Computed values

compound; space group; system; expt.; method; remark; result
stannite Cu2MnSnS4; I-42m; +1.5% (001) biaxial strain; unstrained Cu2MnSnS4 (I-42m): ordered moment = 4.28 μB (single crystal, for Mn, 2 K, single-crystal neutron diffraction); HSEsol; -; largest single-site spin moment (m_max) 4.169 μB
InB2N2Sb; P3m1; at 3 GPa; -; r2SCAN+rVV10; -; mean atomic volume 11.8 Å^3/atom
Y3AlO6; Cm; -; -; MACE-MPA-0 (machine-learned potential); -; "VRH shear modulus G 40.60 GPa; VRH-averaged elastic modulus E 102.5 GPa"
Rb2ThF6; P-62m; in the unit cell of K2ThF6; -; DFT-PBEsol; -; "elastic stiffness constant C33 151.3 GPa; elastic stiffness constant C44 22.95 GPa; Poisson's ratio (Voigt–Reuss–Hill average) 0.345; aggregate compressional wave velocity VP 4.130 km/s; vt (polycrystal) 2.007 km/s; θD^el 268.1 K"
Si3Ge2Sn; P3m1; -2.4% biaxial strain in the (10-10) plane; -; DFT-PBEsol; -; mean atomic volume 22.3 Å^3/atom
InAl5N6; P3m1; at 5 GPa; -; DFT-PBEsol; -; volume change -2.511 %
PbCd2Se3; P-3m1; -; -; DFT-PBEsol; -; mean atomic volume 24.1 Å^3/atom
ThC12; Fm-3m; on the lattice of ThB12; -; DFT-PBEsol; -; electronic density of states near the Fermi level (within about 0.4 eV) 0.324 states/eV per atom
Hf2TiSnS8; -; sheet, +1% uniaxial strain in its plane, at right angles to a shortest lattice vector; -; DFT-PBEsol; doubtful: the differences between the cells may be largely numerical noise or rounding; direction-averaged hole mass mh (harmonic mean) 0.322 m₀
Hf2Mo2C3; R3m; +1% biaxial strain in the (11-20) plane; -; PET-MAD-S 1.6 (machine-learned potential); -; mean atomic volume 12.7 Å^3/atom
trigonal Te; P3221; -; a = 4.451, c = 5.926 Å (trigonal chain structure, x-ray diffraction), density = 6.24 g/cm³ (hexagonal-rhombohedral, metallic); DFT-PBEsol; -; "lattice constant a 4.314 Å; unit-cell edge length c 5.962 Å; crystallographic density Dx 6.616 g/cm^3; mean nearest-neighbour (NN) spacing 2.912 Å"
GaB3N3P; Pmm2; -; -; GFN1-xTB (tight binding); -; mean atomic volume 12.0 Å^3/atom